Relaxed structures from a DFT study of K on Si's site in SiC (F-43m)

They can include metastable forms and reference structures, such as a clean host or a free molecule. Learned potentials proposed many of the starting structures, and made any amorphous part.

A periodic cell (C72KSi71, charge +1, atomic moments summing to 1.2 μB), relaxed in r2SCAN:
144
Lattice="-8.7134 -6.535 6.535 -8.7134 -6.535 -6.535 8.7134 -6.535 6.535" pbc="T T T"
Si -8.711 -8.769 -4.299
Si -6.481 -6.536 -4.3
C -7.628 -7.62 -3.27
C -5.411 -5.431 -3.229
Si -10.899 -8.721 -2.166
Si -6.538 -8.713 -2.173
Si -4.342 -6.531 -2.16
C -5.442 -11.977 -1.091
C -11.989 -9.803 -1.086
C -7.623 -9.806 -1.087
C -3.309 -9.757 -1.105
C -9.8 -7.627 -1.092
C -5.46 -7.61 -1.089
C -3.258 -5.444 -1.08
Si -10.899 -10.893 -0.001
Si -6.532 -10.893 -0.002
Si -2.24 -10.827 0.001
Si -8.716 -8.718 -0.002
Si -4.377 -8.689 -0.002
Si -0.002 -8.706 -0.002
Si -6.551 -6.532 -0.002
Si -2.168 -6.532 -0.001
Si -4.376 -4.374 -0.002
Si -0.002 -4.358 -0.001
Si -2.237 -2.235 -0.004
C -11.99 -11.978 1.088
C -7.621 -11.989 1.078
C -3.264 -11.979 1.086
C -9.807 -9.806 1.084
C -5.442 -9.803 1.082
C -1.09 -9.8 1.086
C -7.631 -7.627 1.088
C -3.259 -7.62 1.077
C 1.082 -7.622 1.093
C -5.46 -5.453 1.086
C -1.087 -5.442 1.093
C -3.308 -3.305 1.1
C 1.085 -3.265 1.087
C 1.345 -11.72 1.348
C -1.347 -1.347 1.348
Si -10.9 -13.066 2.172
Si -6.532 -13.069 2.173
Si -2.236 -13.064 2.236
Si -13.061 -10.881 2.185
Si -8.718 -10.912 2.154
Si -4.359 -10.886 2.179
Si -0.006 -10.831 2.235
Si -10.893 -8.714 2.171
Si -6.533 -8.721 2.162
Si -2.181 -8.704 2.179
Si 2.181 -8.696 2.186
Si -4.343 -6.532 2.157
Si -0.003 -6.532 2.184
Si -2.186 -4.368 2.187
Si 2.176 -4.36 2.18
C -7.62 -9.841 3.225
C -5.412 -7.634 3.225
C -11.989 -14.151 3.262
C -7.623 -14.154 3.26
C -3.307 -14.169 3.306
C -9.808 -11.982 3.26
C -5.442 -11.984 3.262
C -1.089 -11.98 3.265
C -11.975 -9.796 3.27
C -3.261 -9.803 3.262
C 1.093 -9.758 3.306
C -9.803 -7.62 3.268
C -1.095 -7.618 3.271
C 3.271 -7.616 3.269
C -3.276 -5.449 3.269
C 1.09 -5.447 3.272
C -1.098 -3.307 3.307
C 3.256 -3.261 3.262
Si -10.899 -15.23 4.345
Si -8.715 -13.068 4.348
Si -6.532 -10.903 4.346
Si -8.72 -8.77 4.297
Si -4.348 -8.719 4.347
Si -6.482 -6.53 4.297
Si 4.341 -4.346 4.347
Si -6.537 -15.24 4.352
Si -4.376 -13.068 4.375
Si -0.002 -13.068 4.359
Si -10.894 -10.895 4.352
Si -2.181 -10.886 4.361
Si 2.181 -10.879 4.369
Si -0.006 -8.687 4.378
Si 4.354 -8.713 4.352
Si -2.187 -6.533 4.359
Si 2.181 -6.532 4.359
Si -4.359 -4.351 4.352
Si 0 -4.377 4.378
C -7.369 -7.882 5.187
C -7.629 -16.336 5.445
C -9.8 -14.157 5.439
C -7.631 -11.978 5.439
C -3.258 -11.989 5.445
C 1.082 -11.973 5.443
C -9.803 -9.799 5.446
C -5.411 -9.841 5.432
C -1.095 -9.794 5.447
C 3.271 -9.796 5.449
C -3.277 -7.622 5.443
C 5.449 -7.62 5.445
C -5.454 -5.445 5.445
C -5.459 -14.156 5.455
C 1.091 -7.612 5.454
C -1.096 -5.453 5.454
K -8.728 -19.589 6.521
Si -6.481 -17.366 6.531
Si -4.342 -15.226 6.534
Si -6.55 -13.068 6.533
Si -2.168 -13.068 6.533
Si -4.343 -10.91 6.532
Si -0.003 -10.882 6.533
Si -6.482 -8.77 6.537
Si -2.187 -8.707 6.532
Si 2.181 -8.707 6.534
Si -4.36 -6.533 6.533
Si -0.003 -6.532 6.533
Si 4.355 -6.532 6.533
C -5.411 -16.294 7.635
C -3.258 -14.146 7.622
C -5.46 -11.98 7.612
C -1.087 -11.974 7.622
C -3.276 -9.797 7.616
C 1.089 -9.794 7.618
C -5.453 -7.621 7.622
C -1.097 -7.612 7.612
C 3.272 -7.622 7.623
Si -4.377 -13.067 8.691
Si -0.003 -13.068 8.707
Si -2.186 -10.879 8.696
Si 2.175 -10.886 8.705
Si -4.359 -8.713 8.714
Si 0 -8.687 8.688
Si 4.342 -8.718 8.719
C -3.309 -11.965 9.759
C 1.084 -11.98 9.802
C -1.099 -9.757 9.758
C 3.256 -9.804 9.804
Si -2.24 -13.07 10.829
Si 0.001 -10.828 10.829
C -1.358 -11.71 11.711

A periodic cell (C72KSi71, atomic moments summing to 1.8 μB), relaxed in r2SCAN:
144
Lattice="-8.7134 -6.535 6.535 -8.7134 -6.535 -6.535 8.7134 -6.535 6.535" pbc="T T T"
C -10.058 -7.877 -5.19
Si -8.721 -8.76 -4.307
Si -6.49 -6.525 -4.309
C -5.456 -9.797 -3.271
C -7.626 -7.621 -3.268
C -5.407 -5.435 -3.225
Si -13.074 -10.89 -2.178
Si -8.713 -10.913 -2.155
Si -4.367 -10.882 -2.186
Si -10.898 -8.721 -2.168
Si -6.539 -8.711 -2.175
Si -4.341 -6.532 -2.158
C -14.166 -11.98 -1.089
C -9.809 -11.99 -1.078
C -5.441 -11.978 -1.089
C -11.988 -9.804 -1.084
C -7.621 -9.807 -1.085
C -3.309 -9.757 -1.098
C -9.798 -7.628 -1.09
C -5.46 -7.611 -1.087
C -3.256 -5.446 -1.077
Si -8.715 -13.068 0.001
Si -4.353 -13.068 0.001
K -0.006 -13.067 0.001
Si -10.9 -10.893 0.001
Si -6.53 -10.893 0.001
Si -2.227 -10.84 -0.007
Si -8.715 -8.719 0
Si -4.375 -8.691 -0.001
Si -0.001 -8.712 0
Si -6.552 -6.533 0
Si -2.166 -6.533 0.001
Si -4.375 -4.375 0.001
Si -0.002 -4.355 0.001
Si -2.227 -2.226 0.008
C -5.44 -14.158 1.09
C -11.99 -11.979 1.09
C -7.621 -11.991 1.079
C -3.263 -11.98 1.089
C -9.807 -9.807 1.086
C -5.441 -9.803 1.085
C -1.089 -9.801 1.088
C -7.631 -7.628 1.09
C -3.257 -7.62 1.078
C 1.083 -7.623 1.095
C -5.461 -5.455 1.087
C -1.086 -5.443 1.095
C -3.31 -3.309 1.099
C 1.086 -3.265 1.089
C 1.34 -11.726 1.343
Si -4.367 -15.255 2.187
Si -13.074 -15.247 2.179
Si -8.713 -15.224 2.156
Si -10.9 -13.068 2.175
Si -6.529 -13.069 2.176
Si -2.226 -13.076 2.228
Si -13.063 -10.881 2.187
Si -8.716 -10.913 2.156
Si -4.355 -10.89 2.179
Si 0.006 -10.842 2.227
Si -10.89 -8.712 2.176
Si -6.533 -8.722 2.168
Si -2.178 -8.709 2.178
Si 2.181 -8.701 2.188
Si -4.342 -6.534 2.158
Si -0.002 -6.533 2.186
Si -2.185 -4.366 2.188
Si 2.174 -4.358 2.178
C -9.806 -16.292 3.224
C -7.624 -9.844 3.225
C -5.408 -7.631 3.225
C -5.456 -16.34 3.271
C -11.988 -14.153 3.265
C -7.621 -14.154 3.262
C -3.309 -14.166 3.31
C -9.807 -11.984 3.262
C -5.441 -11.984 3.265
C -1.089 -11.98 3.267
C -11.973 -9.797 3.272
C -3.26 -9.804 3.264
C 1.089 -9.756 3.31
C -9.803 -7.622 3.269
C -1.095 -7.618 3.274
C 3.271 -7.618 3.271
C -3.275 -5.449 3.27
C 1.091 -5.448 3.274
C -1.093 -3.31 3.311
Si -8.721 -17.376 4.307
Si -10.897 -15.235 4.347
Si -8.714 -13.069 4.35
Si -6.532 -10.9 4.347
Si -8.708 -8.76 4.31
Si -4.35 -8.72 4.348
Si -6.491 -6.542 4.309
Si -6.538 -15.244 4.357
Si -4.375 -13.07 4.377
Si -0.001 -13.068 4.356
Si -10.89 -10.893 4.357
Si -2.178 -10.89 4.36
Si 2.181 -10.88 4.367
Si -0.004 -8.689 4.379
Si 4.358 -8.712 4.357
Si -2.187 -6.534 4.361
Si 2.183 -6.533 4.361
C -10.058 -18.259 5.19
C -7.375 -7.875 5.194
C -7.627 -16.337 5.447
C -9.799 -14.158 5.441
C -7.631 -11.978 5.441
C -3.256 -11.991 5.448
C 1.082 -11.973 5.444
C -9.803 -9.8 5.448
C -5.407 -9.844 5.437
C -1.095 -9.795 5.45
C -3.276 -7.623 5.445
C 5.45 -7.622 5.447
C -5.46 -14.156 5.458
C 3.271 -9.798 5.45
C 1.092 -7.612 5.457
Si -6.49 -17.377 6.543
Si -4.341 -15.226 6.537
Si -6.551 -13.069 6.535
Si -2.165 -13.069 6.535
Si -4.342 -10.911 6.534
Si -0.002 -10.883 6.535
Si -6.491 -8.76 6.527
Si -2.187 -8.708 6.534
Si 2.184 -8.708 6.536
Si -4.364 -6.533 6.535
C -5.408 -16.293 7.634
C -3.256 -14.146 7.623
C -5.46 -11.981 7.613
C -1.085 -11.974 7.625
C -3.275 -9.799 7.62
C 1.091 -9.794 7.62
C -5.452 -7.623 7.624
C -1.096 -7.612 7.613
Si -4.375 -13.067 8.693
Si -0.002 -13.069 8.714
Si -2.184 -10.881 8.703
Si 2.174 -10.89 8.71
C -3.309 -11.97 9.76
C 1.086 -11.981 9.803
Si -2.227 -13.061 10.842

A periodic cell (C36KSi35, charge +1), relaxed in HSE06 with forces of up to 0.11 eV/Å left:
72
Lattice="0 -4.3567 8.7134 8.7134 0 4.3567 -4.3567 8.7134 0" pbc="T T T"
C -1.083 3.265 1.086
C 1.355 1.341 1.347
Si 2.242 -0.009 2.237
Si 0 2.235 2.229
Si -2.177 4.354 2.186
Si 2.18 4.367 2.182
Si 0.001 6.525 2.177
C 1.094 -1.09 3.266
C -1.083 1.098 3.252
C 3.313 1.095 3.31
C 1.108 3.302 3.296
C -1.088 5.445 3.267
C 3.261 5.459 3.274
C 1.09 7.624 3.27
Si 0.01 0.022 4.334
Si -2.175 2.181 4.347
Si 4.38 -0.001 4.378
Si 2.192 2.184 4.366
Si 6.477 2.244 4.363
Si 0 4.356 4.354
Si 4.339 4.378 4.364
Si -2.168 6.536 4.357
Si 2.122 6.483 4.356
C 3.274 -1.091 5.446
C 1.098 1.089 5.439
C -1.06 3.25 5.41
C -3.268 5.441 5.444
C 5.458 1.094 5.456
C 3.267 3.275 5.452
C 1.054 5.415 5.46
C 5.448 5.445 5.45
C 3.016 7.362 5.711
Si 0.008 -2.118 6.467
Si 2.186 0.003 6.524
Si 0.009 2.167 6.528
Si 4.355 2.19 6.54
Si 2.173 4.348 6.546
Si -2.128 4.356 6.476
Si -0.007 6.531 6.534
Si 6.487 0.008 6.591
Si 4.367 6.476 6.598
C -3.009 3.005 7.374
C 1.101 -1.103 7.616
C 5.405 -1.099 7.645
C -1.047 1.044 7.616
C 3.262 1.095 7.617
C 1.082 3.26 7.622
C 5.447 3.267 7.627
C -1.104 5.438 7.615
C 3.261 5.403 7.668
Si 6.523 -2.18 8.706
Si 2.236 -2.129 8.702
Si 0.023 -0.022 8.712
Si 4.348 0.008 8.703
Si -2.119 2.115 8.721
Si 2.169 2.172 8.709
Si -0.021 4.348 8.692
Si 4.358 4.333 8.735
C 5.396 -3.26 9.764
C 7.616 -1.051 9.752
C 3.291 -1.048 9.811
C 1.09 1.083 9.802
C 5.453 1.066 9.76
C -1.09 3.263 9.802
C 3.261 3.255 9.814
Si 4.349 2.123 10.843
Si 2.112 4.35 10.831
Si 4.351 -2.164 10.894
Si 6.537 0.009 10.877
C 7.348 -2.991 11.702
C 5.411 -1.041 11.972
K 8.69 -4.339 13.051

A periodic cell (C36KSi35, net moment 3 μB), relaxed in HSE06 with forces of up to 0.13 eV/Å left:
72
Lattice="0 -4.3567 8.7134 8.7134 0 4.3567 -4.3567 8.7134 0" pbc="T T T"
C -1.081 3.265 1.084
C 1.35 1.336 1.34
Si 2.236 0.004 2.228
Si 0.014 2.232 2.219
Si -2.176 4.355 2.179
Si 2.185 4.373 2.187
Si 0.001 6.532 2.178
C -1.077 1.096 3.241
C 1.097 -1.091 3.262
C 3.313 1.1 3.311
C 1.109 3.309 3.299
C -1.087 5.444 3.266
C 3.261 5.467 3.278
C 1.09 7.626 3.273
Si 0.009 0.019 4.328
Si -2.169 2.175 4.338
Si 6.488 2.236 4.345
Si 4.377 0.003 4.377
K 8.7 0.002 4.354
Si 2.194 2.191 4.367
Si 0.001 4.354 4.354
Si 4.338 4.384 4.364
Si -2.173 6.533 4.356
Si 2.125 6.49 4.369
C 3.271 -1.092 5.445
C 1.101 1.086 5.433
C -1.06 3.245 5.4
C -3.27 5.438 5.444
C 5.462 1.093 5.454
C 3.271 3.28 5.457
C 1.049 5.416 5.463
C 5.448 5.449 5.451
C 3.018 7.366 5.708
Si -0.009 -2.131 6.477
Si 2.184 0.001 6.527
Si 0.011 2.167 6.522
Si 4.359 2.186 6.538
Si -2.136 4.342 6.479
Si 2.168 4.348 6.548
Si -0.016 6.526 6.539
Si 6.49 -0.004 6.585
Si 4.355 6.482 6.593
C -3.015 3.01 7.377
C 1.102 -1.105 7.614
C 5.396 -1.102 7.645
C -1.045 1.044 7.611
C 3.264 1.094 7.619
C 1.078 3.257 7.627
C 5.448 3.268 7.626
C -1.114 5.434 7.615
C 3.256 5.402 7.671
Si 6.516 -2.18 8.712
Si 2.228 -2.135 8.714
Si 0.023 -0.021 8.708
Si 4.35 0.005 8.708
Si -2.126 2.123 8.709
Si 2.173 2.174 8.713
Si 4.354 4.335 8.733
Si -0.026 4.351 8.693
C 7.622 -1.049 9.745
C 5.388 -3.264 9.765
C 3.291 -1.04 9.812
C 1.089 1.085 9.803
C 5.457 1.069 9.756
C -1.092 3.262 9.801
C 3.261 3.256 9.817
Si 4.361 2.128 10.848
Si 2.122 4.366 10.843
Si 4.354 -2.158 10.895
Si 6.538 0.005 10.873
C 7.367 -3.011 11.72
C 5.409 -1.032 11.978

A periodic cell (C36KSi35, charge -1), relaxed in HSE06:
72
Lattice="0 -4.3567 8.7134 8.7134 0 4.3567 -4.3567 8.7134 0" pbc="T T T"
C -1.084 3.277 1.085
C 1.276 1.274 1.271
Si 2.204 0.055 2.196
Si 0.049 2.208 2.173
Si -2.166 4.36 2.174
Si 2.181 4.369 2.184
Si 0.005 6.551 2.177
C -1.07 1.111 3.241
C 1.095 -1.076 3.262
C 3.317 1.095 3.314
C 1.097 3.318 3.297
C -1.09 5.464 3.263
C 3.259 5.476 3.282
C 1.094 7.639 3.276
Si 0.007 0.03 4.33
Si -2.159 2.18 4.334
Si 2.193 2.197 4.35
Si 6.526 2.217 4.314
Si 0 4.363 4.343
K 4.327 8.484 4.331
Si 4.382 0.015 4.381
Si 4.341 4.385 4.361
Si 2.101 6.487 4.369
Si -2.178 6.551 4.357
C 3.272 -1.082 5.449
C 1.108 1.098 5.432
C -1.055 3.256 5.4
C -3.272 5.452 5.443
C 5.466 1.105 5.457
C 3.268 3.285 5.455
C 1.039 5.415 5.471
C 5.442 5.463 5.45
C 2.971 7.334 5.759
Si 4.334 -2.178 6.549
Si -0.038 -2.148 6.516
Si 2.177 0.001 6.534
Si 0.013 2.168 6.519
Si 4.364 2.194 6.534
Si -2.127 4.367 6.467
Si 2.169 4.351 6.549
Si 6.485 0.019 6.598
Si 4.359 6.481 6.617
C -2.962 2.972 7.326
C 1.106 -1.099 7.617
C -1.036 1.042 7.61
C 3.261 1.108 7.617
C 1.078 3.263 7.623
C 5.453 3.276 7.625
C -1.115 5.442 7.618
C 5.399 -1.096 7.652
C 3.256 5.399 7.68
Si 6.519 -2.175 8.726
Si 0.029 -0.029 8.711
Si 4.341 0.009 8.707
Si -2.103 2.115 8.713
Si 2.172 2.186 8.719
Si 4.361 4.338 8.743
Si -0.03 4.359 8.695
Si 2.187 -2.163 8.753
C 7.634 -1.043 9.743
C 5.464 1.064 9.748
C 5.383 -3.265 9.761
C 3.293 -1.034 9.804
C 1.09 1.095 9.804
C -1.095 3.271 9.8
C 3.264 3.265 9.823
Si 4.359 2.117 10.827
Si 4.35 -2.155 10.896
Si 6.543 -0.006 10.876
Si 2.147 4.418 10.87
C 7.421 -3.048 11.774
C 5.404 -1.028 11.985

A periodic cell (C36KSi35, charge -2, net moment 1 μB), relaxed in HSE06:
72
Lattice="0 -4.3567 8.7134 8.7134 0 4.3567 -4.3567 8.7134 0" pbc="T T T"
C -1.072 3.255 1.087
C 1.321 1.282 1.31
Si 2.208 0.024 2.198
Si 0.067 2.193 2.2
Si -2.171 4.353 2.179
Si 2.194 4.369 2.199
Si 0.004 6.532 2.183
C -1.068 1.098 3.244
C 1.105 -1.096 3.272
C 3.324 1.083 3.321
C 1.107 3.312 3.305
C -1.083 5.44 3.27
C 3.261 5.463 3.286
C 1.102 7.623 3.282
Si 0.017 0.023 4.314
Si -2.156 2.164 4.346
Si 4.388 0.002 4.381
Si 2.199 2.186 4.361
Si 6.468 2.259 4.352
Si 0.007 4.349 4.364
Si 4.336 4.397 4.371
Si -2.174 6.529 4.358
Si 2.167 6.51 4.422
C 1.106 1.084 5.44
C -1.055 3.25 5.404
C 3.279 -1.098 5.451
C 5.478 1.087 5.46
C 3.274 3.273 5.463
C -3.266 5.429 5.454
C 1.044 5.406 5.463
C 5.454 5.437 5.459
C 3.078 7.398 5.674
Si 0.001 -2.11 6.452
Si 2.187 -0.01 6.534
Si 0.002 2.16 6.528
Si 4.369 2.178 6.542
Si -2.161 4.291 6.523
Si -0.01 6.515 6.549
Si 6.539 -0.052 6.566
Si 2.172 4.354 6.554
Si 4.335 6.513 6.562
C -3.055 3.043 7.437
C 1.107 -1.119 7.623
C 5.395 -1.093 7.644
C -1.038 1.034 7.629
C 3.266 1.09 7.621
C 1.082 3.251 7.63
C 5.456 3.26 7.632
C -1.112 5.429 7.617
C 3.275 5.391 7.679
Si 6.52 -2.18 8.691
Si 0.026 -0.029 8.71
Si 4.358 0 8.713
Si -2.161 2.152 8.687
Si 2.179 2.17 8.722
Si -0.042 4.343 8.69
Si 4.356 4.329 8.742
Si 2.212 -2.179 8.762
C 7.619 -1.038 9.733
C 5.451 1.064 9.747
C 5.379 -3.262 9.75
C 3.291 -1.035 9.806
C 1.095 1.078 9.809
C 3.269 3.248 9.83
C -1.084 3.252 9.807
Si 2.1 4.357 10.821
Si 4.337 -2.16 10.892
Si 6.537 0.021 10.872
Si 4.408 2.146 10.894
C 7.284 -2.926 11.635
C 5.396 -1.023 11.973
K 8.568 -4.216 12.94

A periodic cell (C36KSi35, charge -3), relaxed in HSE06 with forces of up to 0.11 eV/Å left:
72
Lattice="0 -4.3567 8.7134 8.7134 0 4.3567 -4.3567 8.7134 0" pbc="T T T"
C -1.075 3.263 1.081
C 1.353 1.331 1.34
Si 2.217 0.043 2.208
Si 0.065 2.215 2.196
Si -2.173 4.356 2.164
Si 2.193 4.38 2.198
Si 0.001 6.548 2.181
C -1.065 1.103 3.23
C 1.096 -1.086 3.261
C 3.33 1.091 3.328
C 1.106 3.328 3.309
C -1.091 5.449 3.261
C 3.255 5.475 3.287
C 1.095 7.631 3.28
Si 0.009 0.027 4.314
Si -2.159 2.163 4.333
Si 6.507 2.22 4.302
Si 4.391 0.004 4.386
Si 2.196 2.192 4.358
Si -0.001 4.358 4.358
Si 4.333 4.398 4.363
Si -2.188 6.531 4.355
Si 2.145 6.515 4.419
C 3.268 -1.096 5.447
C 1.105 1.09 5.437
C -1.054 3.248 5.388
C -3.275 5.432 5.444
C 5.476 1.089 5.457
C 3.27 3.277 5.461
C 1.028 5.404 5.465
C 5.445 5.448 5.451
C 3.032 7.37 5.702
Si -0.05 -2.148 6.49
Si 2.176 -0.013 6.535
Si -0.003 2.163 6.523
Si 4.37 2.176 6.532
Si -2.166 4.293 6.5
Si -0.023 6.518 6.55
Si 6.523 -0.051 6.566
Si 2.167 4.357 6.551
Si 4.316 6.505 6.57
C -3.024 3.012 7.389
C 1.104 -1.117 7.621
C 5.384 -1.098 7.648
C -1.031 1.027 7.622
C 3.258 1.097 7.617
C 1.077 3.253 7.624
C 5.454 3.262 7.62
C -1.127 5.426 7.613
C 3.268 5.384 7.685
Si 6.516 -2.18 8.706
Si 0.03 -0.032 8.709
Si 4.354 0.003 8.707
Si -2.152 2.143 8.669
Si 2.179 2.182 8.725
Si 4.354 4.324 8.743
Si -0.043 4.351 8.688
Si 2.215 -2.16 8.76
C 5.372 -3.272 9.744
C 7.629 -1.033 9.727
C 5.454 1.057 9.734
C 3.298 -1.022 9.809
C 1.091 1.09 9.808
C -1.096 3.261 9.798
C 3.268 3.25 9.83
Si 4.353 -2.156 10.891
Si 6.537 0.007 10.869
Si 4.406 2.143 10.877
Si 2.138 4.407 10.859
C 7.356 -2.999 11.707
C 5.393 -1.017 11.984
K 8.693 -4.335 13.058

A periodic cell (C36KSi35, charge +3, net moment 2 μB), relaxed in HSE06 with forces of up to 0.10 eV/Å left:
72
Lattice="0 -4.3567 8.7134 8.7134 0 4.3567 -4.3567 8.7134 0" pbc="T T T"
C -1.08 3.265 1.084
C 1.333 1.316 1.316
Si 2.243 -0.01 2.225
Si 0.009 2.232 2.225
Si -2.168 4.358 2.19
Si 0.005 6.52 2.167
C 1.094 -1.089 3.264
C -1.076 1.088 3.252
C 3.309 1.098 3.3
C 1.12 3.299 3.293
C -1.076 5.445 3.267
C 3.273 5.458 3.27
C 1.099 7.629 3.271
Si 0.025 0.021 4.342
Si -2.169 2.188 4.347
Si 0.006 4.351 4.344
Si 2.109 6.457 4.315
Si 4.37 0.002 4.371
K 8.537 -0.001 4.363
Si 2.197 2.183 4.368
Si 6.464 2.27 4.387
Si 4.34 4.377 4.374
Si -2.155 6.535 4.353
C 3.279 -1.091 5.441
C 1.106 1.085 5.438
C 5.467 1.089 5.447
C -1.049 3.257 5.415
C -3.259 5.443 5.443
C 5.45 5.449 5.449
C 3.278 3.272 5.454
C 1.08 5.426 5.484
C 2.947 7.297 5.768
Si 4.34 -2.182 6.536
Si 0.051 -2.103 6.454
Si 2.195 0.005 6.524
Si 0.017 2.165 6.526
Si 4.357 2.192 6.546
Si -2.122 4.361 6.486
Si 6.462 0.033 6.619
Si 2.179 4.327 6.55
Si 4.398 6.453 6.62
C -3.028 3.041 7.399
C 1.103 -1.098 7.618
C 5.408 -1.117 7.645
C -1.054 1.054 7.613
C 3.274 1.091 7.618
C 1.087 3.254 7.627
C 5.455 3.271 7.624
C -1.092 5.441 7.621
C 3.243 5.407 7.666
Si 6.52 -2.182 8.712
Si 2.234 -2.137 8.697
Si 0.022 -0.01 8.708
Si 4.351 0.017 8.713
Si -2.119 2.129 8.722
Si 2.176 2.166 8.705
Si -0.017 4.334 8.69
Si 4.373 4.337 8.729
C 5.405 -3.243 9.778
C 3.29 -1.055 9.807
C 7.599 -1.06 9.759
C 1.097 1.083 9.8
C 5.46 1.081 9.763
C -1.082 3.262 9.805
C 3.269 3.263 9.808
Si 4.358 2.133 10.843
Si 2.104 4.319 10.807
Si 4.343 -2.161 10.894
Si 2.184 0.009 10.887
Si 6.538 0.022 10.877
C 7.309 -2.944 11.651
C 5.416 -1.04 11.952

A periodic cell (C36KSi35, charge +2, net moment 3 μB), relaxed in HSE06:
72
Lattice="0 -4.3567 8.7134 8.7134 0 4.3567 -4.3567 8.7134 0" pbc="T T T"
C -1.079 3.26 1.089
C 1.343 1.317 1.334
Si 2.244 -0.016 2.234
Si 0.011 2.227 2.235
Si -2.176 4.354 2.196
Si 2.182 4.365 2.186
Si 0.001 6.517 2.182
C 1.103 -1.094 3.271
C -1.079 1.094 3.256
C 3.312 1.097 3.305
C 1.113 3.297 3.298
C -1.082 5.436 3.274
C 3.265 5.455 3.277
C 1.095 7.623 3.276
Si 0.025 0.024 4.332
Si -2.172 2.178 4.349
Si 4.374 0.001 4.378
Si 2.197 2.186 4.372
Si 6.453 2.269 4.399
Si 0.007 4.35 4.362
Si 4.338 4.381 4.38
Si -2.16 6.532 4.359
Si 2.131 6.479 4.366
C 3.277 -1.095 5.446
C 1.106 1.082 5.44
C -1.059 3.244 5.415
C 5.463 1.091 5.455
C 3.275 3.273 5.461
C -3.268 5.434 5.453
C 1.061 5.413 5.466
C 5.453 5.442 5.458
C 3.043 7.381 5.695
Si 0.037 -2.093 6.44
Si 2.194 0.001 6.527
Si 0.014 2.161 6.528
Si 4.354 2.185 6.55
Si -2.121 4.344 6.485
Si -0.004 6.529 6.535
Si 6.497 0.006 6.594
Si 2.172 4.342 6.552
Si 4.375 6.481 6.598
C -3.023 3.014 7.396
C 1.098 -1.11 7.621
C 5.41 -1.098 7.637
C -1.052 1.045 7.617
C 3.269 1.085 7.625
C 1.085 3.25 7.63
C 5.448 3.265 7.632
C -1.098 5.436 7.621
C 3.262 5.406 7.665
Si 6.521 -2.177 8.69
Si 2.24 -2.138 8.706
Si 0.022 -0.018 8.712
Si 4.354 0.001 8.709
Si -2.122 2.116 8.729
Si 2.171 2.16 8.711
Si -0.021 4.332 8.691
Si 4.356 4.334 8.731
C 7.597 -1.053 9.749
C 5.402 -3.238 9.77
C 3.284 -1.052 9.812
C 1.089 1.078 9.807
C 5.454 1.072 9.762
C -1.084 3.256 9.807
C 3.264 3.255 9.819
Si 2.088 4.313 10.809
Si 4.339 -2.16 10.892
Si 6.536 0.021 10.873
Si 4.352 2.117 10.85
C 7.272 -2.922 11.633
C 5.415 -1.042 11.952
K 8.611 -4.248 12.959

A periodic cell (C36KSi35, charge +1, net moment 4 μB), relaxed in HSE06 with forces of up to 0.15 eV/Å left:
72
Lattice="0 -4.3567 8.7134 8.7134 0 4.3567 -4.3567 8.7134 0" pbc="T T T"
C -1.081 3.266 1.085
C 1.356 1.346 1.347
Si 2.248 -0.003 2.239
Si 0.006 2.244 2.231
Si -2.176 4.358 2.183
Si 2.183 4.375 2.186
Si 0 6.53 2.179
C -1.075 1.095 3.241
C 1.094 -1.088 3.26
C 3.313 1.105 3.31
C 1.114 3.307 3.299
C -1.087 5.444 3.268
C 3.262 5.47 3.28
C 1.091 7.628 3.275
Si 0.009 0.02 4.332
Si -2.17 2.175 4.337
Si 4.374 0.003 4.379
Si 2.195 2.191 4.371
Si 6.477 2.248 4.359
Si 0.002 4.355 4.357
Si 4.337 4.38 4.364
Si -2.172 6.534 4.355
Si 2.114 6.481 4.362
C 3.269 -1.092 5.444
C 1.102 1.085 5.433
C -1.059 3.242 5.405
C -3.271 5.437 5.445
C 5.445 5.452 5.448
C 5.463 1.093 5.453
C 3.273 3.279 5.458
C 1.049 5.413 5.468
C 3.011 7.364 5.711
Si 4.339 -2.185 6.537
Si 0.005 -2.119 6.464
Si 2.184 0.002 6.527
Si 0.014 2.164 6.523
Si 4.356 2.185 6.54
Si 2.167 4.342 6.549
Si -2.124 4.351 6.468
Si 6.48 0.006 6.595
Si 4.361 6.473 6.602
C -3.008 3.002 7.367
C 1.098 -1.107 7.618
C 5.4 -1.104 7.643
C -1.047 1.044 7.608
C 3.264 1.091 7.621
C 1.077 3.254 7.628
C 5.449 3.268 7.624
C -1.114 5.433 7.618
C 3.252 5.403 7.668
Si 6.516 -2.181 8.709
Si 2.24 -2.123 8.706
Si 0.023 -0.017 8.709
Si 4.351 0.005 8.707
Si -2.116 2.111 8.716
Si 2.172 2.172 8.711
Si -0.023 4.349 8.692
Si 4.354 4.334 8.728
C 7.617 -1.055 9.746
C 5.391 -3.26 9.767
C 3.289 -1.043 9.816
C 1.088 1.087 9.804
C 5.459 1.068 9.755
C -1.095 3.263 9.8
C 3.263 3.258 9.818
Si 4.351 2.117 10.836
Si 2.11 4.353 10.83
Si 4.354 -2.158 10.894
Si 6.538 0.004 10.871
C 7.357 -3.001 11.712
C 5.412 -1.035 11.972
K 8.705 -4.35 13.062
